When bulk MgSnN2 (alloy, Fm-3m) is measured, the band gap is 2.3 eV. At the r2SCAN+D3(BJ) level, a (11-20)-oriented MgSnN₂ surface (R3m, No. 160) (film thickness 6.8 Å) shows a theoretical direct gap E_g,dir of 0.638 eV.

According to r2SCAN meta-GGA, ordered Si₀.₅Ge₀.₅ (Iba2, No. 45) has an atomic volume of 19.6 Å³/atom.

At the optB88-vdW level, CdTa₂O₆ (C2/m, No. 12) shows an effective mass of electrons of 0.90 m_0.

At the SevenNet-0 (machine-learned potential) level, the neutral hydrogen interstitial (Hᵢ) in Co (I4/mmm, No. 139) (+2.4% biaxial (001) strain, 27-atom supercell, elemental reference states) shows an energy of formation of -0.28 eV.